Calculated properties

When C15 HfCo₂ is calculated with MS2, the net moment is 0.6 μB per atom. We ran G0W0@r2SCAN on Bi₄GeTe₇ (P-3m1) (using the r2SCAN-rVV10 relaxed structure) and found that its theoretical least direct gap is 0.99 eV. In the lab, it shows a band gap of 0.21 eV (powder, temperature dependence of resistivity in the intrinsic region). When NaB₁₅ (Imma) is calculated with BLYP, the volume is 8 Å³ per atom. In the lab, it shows a volume of 7.92 Å³/atom (diffraction). We ran r2SCAN, with HSE06's ε∞ on NiO (Fm-3m) and found that its static permittivity is 12. Measurements on it find a static permittivity of 11.9 (cubic).